Computed values

1. ScTiNO2 (space group I212121): hybrid DFT (HSE06) mass density 4.327 g/cm3, average nearest-neighbour interatomic distance 1.986 Å, a-axis length 5.189 Å, unit cell dimension b 5.406 Å, unit cell dimension c 7.596 Å, mean distance between the scandium site and the 5 closest atoms 2.149 Å
2. WPtHg (space group P4/nmm): HISS electronic density of states near the Fermi level (within about 0.2 eV) 0.362 states/eV per atom
3. Ce2TeH4 (space group R-3m): DFT (LDA) electronic density of states near the Fermi level (within about 0.2 eV) 2.269 states/eV per atom, spin polarization P close to the Fermi level 88.91 %, largest atomic spin magnetic moment 0.880 μB
4. NbNiSi (space group P4/nmm): hybrid DFT (HSE06) theoretical band gap 0.0 eV
5. MgGeN2 (space group I-42d): B3PW91 theoretical band gap 4.3 eV; vs observed: MgGeN2 (Pna21): band gap 4.28 eV (film, optical transmittance)
6. KTaAs2 (space group I-42d): DFT (PBEsol) E_form -0.1 eV/atom
7. Ti5Al (space group Cmmm): DFT (PBEsol) electronic density of states near the Fermi level (within about 0.2 eV) 1.263 states/eV per atom
8. Ag2HgSiS2Se2 (space group Fmm2): SCAN harmonic mean of the directional hole effective masses 0.698 mₑ
9. ordered AgGaS1.5Te0.5 (space group C2), -1.5% equibiaxial strain in (001): hybrid DFT (HSE06) atomic volume 23 A^3/atom
10. MnCo2 (space group Fd-3m): MS0 E_form -0.1 eV/atom
11. ordered CdS0.25Se0.5Te0.25 (space group P-4m2): PET-OMAD-S (machine-learned potential) atomic volume 29 A^3/atom
12. Mg4Hg2Se4TeS (space group Cm): hybrid DFT (HSE06) atomic volume 28 A^3/atom
13. ordered In0.5Al0.5As0.5Sb0.5 (space group P3m1): DFT (r2SCAN) (remark: without LO-TO splitting) highest phonon wavenumber at q = 0 (without LO–TO splitting) 345 cm⁻¹
14. spinel CdIn2O4 (space group Fd-3m), -1% uniaxial deformation along [001]: PBE0 theoretical minimum vertical band gap 3.330 eV, strain energy per atom 0.408 meV atom⁻¹, uniaxial tensile stress (negative in compression) -0.935 GPa
15. BeZnTe2 (space group Pmn21): DFT (r2SCAN) ε(0) 9
16. ordered Ge0.75Si0.25 (space group P-4m2), at a pressure of 8 GPa: DFT (LDA) (remark: doubtful: the gap is so narrow that the bands may be inverted) harmonic mean of the directional hole effective masses 0.122 mₑ
17. ZnInGaSe4 (space group I-4): DFT (r2SCAN) atomic volume 26 A^3/atom
18. HfV2TaC4 (space group Pmm2): DFT (r2SCAN) electronic density of states near the Fermi level (within about 0.2 eV) 0.393 states/eV per atom
19. Hf2ZrTi3N6 (space group C2/m), at 9 GPa: DFT (PBEsol) atomic volume 10 A^3/atom
20. NaLi2F3 (space group I4/mmm): PET-MAD-S 1.6 (machine-learned potential) lowest Γ-point phonon frequency excluding acoustic modes (imaginary reported as negative) -39.14 cm⁻¹
21. Ca3MgCdAl (space group I4/mmm): DFT (LDA) theoretical band gap 0.0 eV
22. Ba2SrPbS4 (space group P2/m): DFT (r2SCAN) average ε_∞ 5.427, static refractive index n(0) averaged over directions 2.330
23. ordered Si0.75Ge0.25S1.5Se0.5 (space group P1): rVV10 (remark: doubtful: it relaxed to a cell whose proportions differ from the given one's by over 8%) E_form -0.6 eV/atom
24. Au8Mn3Cu (space group C2/m): DFT (r2SCAN) E_form -0.2 eV/atom